First-principles data

* RbNiPbO<sub>4</sub> (Pnma, #62): PBE+U volume 17.7 Å³/atom
* MgCuO₂ (P-6m2, #187): AM05 volume 10.9 Å³/atom
* MoCo9 (P-6m2), +0.8% biaxial strain in the (0001) plane: PBEsol volume 11.1 Å³/atom
* AlYO<sub>3</sub> (P3m1, #156): PBE volume 12.6 Å³/atom [experiment: AlYO3 (P63/mmc): volume = 12.34 Å³/atom (diffraction)]
* ordered Hg<sub>0.5</sub>Zn<sub>0.5</sub>S<sub>0.5</sub>Te<sub>0.5</sub> (P3m1, #156), +0.75% biaxial strain in the (0001) plane: r2SCAN volume 27.6 Å³/atom
* TaWCo<sub>6</sub> (P4/mmm, #123): PET-OMat-S (machine-learned potential) volume 11.8 Å³/atom
* GeSi7 (P-4m2): GFN1-xTB (tight binding) volume 22.2 Å³/atom
* SnO<sub>2</sub> (P-3m1, #164): PBE+D3(BJ) volume 13.7 Å³/atom [experiment: SnO2 (P42/mnm): volume = 11.91 Å³/atom (diffraction)]